Computed values

formula & space group & case & theory & remark & calculated band-gap energy [eV] & observed \\
\hline
rhombohedral NiPtFe$_{2}$ & R$\bar{3}$m, no. 166 & - & PBEsol & - & 0.00 & - \\
orthorhombic Pt$_{3}$Al$_{3}$Ti$_{2}$ & Pmmn, no. 59 & - & r2SCAN & - & 0.00 & - \\
orthorhombic PdTi$_{5}$ & Cmmm, no. 65 & (100) surface, film thickness 4.4 Å & PBEsol & - & 0.00 & - \\
trigonal TaSeTe & P3m1, no. 156 & 2D form, thickness 1 layer & HISS & - & 0.00 & - \\
tetragonal Cs$_{4}$TeHI & I4mm, no. 107 & (100) surface, film thickness 8.5 Å & PBEsol & - & 0.83 & - \\
RhPt8Al2 & C2/m & - & HSEsol & - & 0.00 & - \\
monoclinic GaAgRbF$_{6}$ & C2, no. 5 & - & OFR2 & - & 0.00 & - \\
monoclinic Cd$_{4}$MgSe$_{2}$Te$_{3}$ & Cm, no. 8 & (010) surface, film thickness 6.7 Å & HSE06 & - & 2.44 & - \\
hexagonal Al$_{3}$IrCa$_{3}$Si$_{2}$ & P$\bar{6}$2m, no. 189 & - & rMS-RPBEl & - & 0.00 & - \\
tetragonal RuHfLa$_{2}$As$_{2}$O$_{2}$ & P$\bar{4}$m2, no. 115 & - & TM & - & 0.00 & - \\
Ti2Ru3BiAs & Cm & - & HSE06 & - & 0.76 & - \\
double perovskite WCaBa$_{2}$O$_{6}$ & Fm$\bar{3}$m, no. 225 & (110) surface, film thickness 5.9 Å & HSE06 & - & 3.78 & bulk WCaBa2O6 (I4/m): band gap = 3.6 eV (powder, diffuse reflectance) \\
trigonal Ti$_{2}$WO$_{6}$ & P$\bar{3}$1m, no. 162 & (10$\bar{1}$0) surface, film thickness 4.3 Å & HSE06 & doubtful & 0.22 & - \\
orthorhombic Ga$_{2}$PtZr & Pnma, no. 62 & - & HSE12 & - & 0.00 & - \\
YSc2Ir3 & P4/mmm & (110) surface, 4.6 Å film & r2SCAN & - & 0.00 & - \\
Pb3Sn2SeTe4 & I4/mmm & (110) surface, 9.5 Å film & HSE06 & - & 0.81 & - \\
orthorhombic CoW$_{3}$Mo$_{2}$Ta$_{6}$ & Immm, no. 71 & - & r2SCAN+rVV10 & - & 0.00 & - \\
orthorhombic PbInRu & Imma, no. 74 & - & HSE06 & - & 0.00 & - \\
monoclinic Nb$_{3}$Ti$_{2}$N$_{5}$ & C2/m, no. 12 & (001) surface, film thickness 19.4 Å & HSE06 & - & 0.00 & - \\
alpha-cristobalite SiO$_{2}$ & - & (001) surface, film thickness 8.8 Å & HSE06 & - & 5.44 & bulk SiO2 (phase not stated): band gap = 9.0 eV (300 K) \\
TiTa5Pt2 & P-4m2 & - & HSE12s & - & 0.00 & - \\
heazlewoodite-type Ni$_{3}$Se$_{2}$ & - & (10$\bar{1}$0) surface, film thickness 5.1 Å & HSEsol & - & 0.00 & - \\
GaZr$_{2}$Y & - & (110)-oriented film, around 8 Å in thickness, indices relative to the ordered structure's axes & rev-vdW-DF2 & - & 0.00 & - \\
RhAgRb$_{2}$Cl$_{6}$ & - & (10$\bar{1}$0)-oriented film, around 12 Å in thickness, indices relative to the ordered structure's axes & HSE06 & - & 2.96 & - \\
Na$_{3}$Sr$_{3}$Sb$_{2}$Bi & - & (10$\bar{1}$0)-oriented film, approximately 14 Å thick, indexed in the ordered unit cell, with Ba on the outermost Sr sites & HISS & - & 1.01 & - \\
half-Heusler MgLiN & - & (110) surface, film thickness 5.3 Å & GW (G0W0@r2SCAN) & - & 2.38 & bulk MgLiN (alloy, Fm-3m): band gap = 3.3 eV \\
orthorhombic In$_{3}$Au & Pmmn, no. 59 & (100) surface, film thickness 10.4 Å & HSE06 & - & 0.00 & - \\
orthorhombic VB & Pnma, no. 62 & (001) surface, film thickness 4.3 Å & HSE06 & - & 0.00 & bulk VB (Cmcm): band gap = 0 eV (metallic, no gap) \\
monoclinic Al$_{3}$In$_{2}$P$_{4}$Sb & Cm, no. 8 & (010) surface, film thickness 4.1 Å & HSE06 & - & 2.61 & - \\
orthorhombic NiCs$_{2}$Po$_{2}$ & Immm, no. 71 & (100) surface, film thickness 7.9 Å & HSE06 & - & 0.61 & - \\
tetragonal NbK$_{2}$RbO$_{4}$ & I$\bar{4}$2m, no. 121 & - & HISS & - & 5.94 & - \\
tetragonal CdMgSSe & P4/mmm, no. 123 & (110) surface, film thickness 10.9 Å & HSE06 & - & 0.96 & - \\